TaTiC2 (P2/m) was studied in PBE+rVV10L (remark: doubtful: it includes the strain energy of another functional's geometry), where its heat of formation equals -0.84 eV atom⁻¹.
MnFeNaO4 (Imma) was studied in LAK, where its theoretical VBM–CBM gap equals 0.82 eV.
Within EAM (force field), NiCoFe2 (Pmmm) (uniaxially strained by -0.5% along [010]) is found to have a V/N of 11.4 Å³ per atom.
Experimentally, ZnS (8-layer polytype, P63mc) at ambient pressure has a volume of 19.71 Å³/atom (diffraction). 8H-ZnS (under an applied pressure of 4 GPa) was studied in SevenNet-0+D3(BJ) (machine-learned potential), where its V/N equals 18.6 Å³ per atom.
Co6Nb7 (R-3m) (biaxial ε∥ = -0.75%, (0001) plane) was studied in PET-OMat-S (machine-learned potential), where its V/N equals 14.3 Å³ per atom.
Within DFT (r2SCAN), CrTl2F5 (Cmcm) is found to have a largest on-site spin moment of 2.850 Bohr magnetons.
Within DFT-PBE, Pb2CuRbCl6 (P4/mmm) is found to have a theoretical VBM–CBM gap of 1.03 eV.
VNbO4 (Cmmm) (biaxial ε∥ = +0.75%, (001) plane) was studied in DFT-PBEsol (remark: not the ground state; doubtful), where its mean density of states in a window of roughly ±0.4 eV centred on EF equals 0.674 states/eV per atom.
Within PET-MAD-S 1.6 (machine-learned potential), TaScC2 (P6_3/mmc) is found to have a lowest Γ-point phonon frequency excluding acoustic modes (imaginary reported as negative) of 93.99 cm-1.
Within hybrid DFT (HSE06), HgZnSTe (R3m) is found to have a theoretical min. direct gap of 0.524 eV.
MoTi (Cmme) was studied in DFT (r2SCAN) (remark: doubtful: it includes the strain energy of another functional's geometry), where its heat of formation equals 0.02 eV atom⁻¹.
Experimentally, RbBr (Fm-3m) has a band gap of 7.51 eV (NaCl structure). rock salt RbBr was studied in HSE06@PBE, where its theoretical min. direct gap equals 5.380 eV.
Within r²SCANh, Al2PAs (P3m1) is found to have a theoretical min. direct gap of 2.854 eV.
When unstrained Cs2O (R-3m) is measured, the band gap is 2.0 eV. Cs2O (R-3m) (applied [0001]–[1-100] shear of +1.5%) was studied in PBE0@PBE, where its theoretical VBM–CBM gap equals 2.50 eV.
Within DFT-PBEsol, ErNbO4 (I-4m2) (+1% biaxial strain in the (001) plane) is found to have a length of lattice vector a of 4.033 angstrom, a c lattice constant of 10.68 angstrom, a theoretical density of 6.200 g/cm3, a mean nearest-neighbour distance of 2.009 angstrom, a distance from niobium to the closest atom in its first coordination shell of 1.949 angstrom and a longest Nb–neighbour distance in the first coordination sphere of 2.034 angstrom.
Sr2ZrNbO6 (I4/m) (-1.2% biaxial strain in the (100) plane) was studied in DFT-PBEsol, where its mean density of states in a window of roughly ±0.2 eV centred on EF equals 0.237 states/eV per atom.
Pt4SiGe3 (Pm) was studied in DFT-PBEsol, where its heat of formation equals -0.56 eV atom⁻¹.
Within MACE-MPA-0 (machine-learned potential), GaCuSeTe (P4/mmm) is found to have a second-order elastic constant C44 of 22.14 GPa, a Poisson's ratio (Voigt–Reuss–Hill average) of 0.292, a longitudinal sound velocity vl (polycrystalline) of 3.702 km s⁻¹, a vt (polycrystal) of 2.006 km s⁻¹ and an elastic Debye temperature θD of 241.0 K.
Within DFT (LDA), Ta2Nb3C5 (C2/m) is found to have a mean density of states in a window of roughly ±0.2 eV centred on EF of 0.325 states/eV per atom.
CoRh (P-6m2) (ε_biax = +2.4% in the (10-10) plane, all other strains zero) was studied in vdW-DF, where its net magnetization equals 1.31 Bohr magnetons per atom.
A two-dimensional crystal of InSbTe3 (in-plane strain: +3.2%, biaxial) was studied in MS2 (remark: doubtful), where its valence band maximum below the vacuum level equals 5.55 eV.
Within GFN1-xTB (tight binding), wurtzite InN (biaxial ε∥ = +3%, (0001) plane) is found to have a strain energy of 12.43 meV/atom and an average in-plane stress (tensile positive) of 3.693 GPa.
Within DFT (r2SCAN), V4CuLi3O12 (C2) is found to have a net magnetization of 0.00 Bohr magnetons per atom.
TaLi2SbO6 (R3) was studied in CHGNet 0.3.0+D3(BJ) (machine-learned potential), where its V/N equals 11.1 Å³ per atom.
Ca2ZrTiO6 (P4/mmm) was studied in hybrid DFT (HSE06), where its theoretical min. direct gap equals 4.042 eV.
Within DFT-PBEsol, MgBaK2P2O8 (P-3m1) is found to have an electron effective mass of 0.45 m₀.
Sn3Al3Zr10 (P-62m) was studied in SevenNet-0 (machine-learned potential), where its G_Hill equals 31.11 GPa, its E_Hill equals 84.24 GPa, its second-order elastic constant C11 equals 147.6 GPa, its second-order elastic constant C12 equals 85.11 GPa, its second-order elastic constant C13 equals 69.77 GPa and its second-order elastic constant C33 equals 126.9 GPa.
Within PET-OMAD-S (machine-learned potential), Sn4Au3InCu4 (P4mm) (biaxial ε∥ = +0.8%, (001) plane) is found to have a strain energy of 0.726 meV/atom and an average in-plane stress (tensile positive) of 0.794 GPa.
Within DFT-PBEsol, Ni3Co3Fe2 (P-4m2) is found to have a mean density of states in a window of roughly ±0.2 eV centred on EF of 0.756 states/eV per atom, a DOS spin polarization near EF of -54.43 % and a largest on-site spin moment of 2.680 Bohr magnetons.
Within DFT-PBEsol, Cd4TeSSe2 (P3m1) (biaxial ε∥ = +1.5%, (0001) plane) is found to have a length of lattice vector a of 4.383 angstrom, a c lattice constant of 27.85 angstrom, a theoretical density of 5.498 g/cm3, a mean nearest-neighbour distance of 2.622 angstrom, a distance from cadmium to the closest atom in its first coordination shell of 2.530 angstrom and a longest Cd–neighbour distance in the first coordination sphere of 2.810 angstrom.
Within DFT-PBE, W2ZnMgO8 (P2) (biaxial ε∥ = -1%, (001) plane) (remark: doubtful) is found to have a reciprocal of the direction-averaged inverse hole effective mass of 2.302 m₀.
Ga7P6As (R3m) was studied in PET-MAD-S 1.6 (machine-learned potential), where its K0 equals 76 GPa.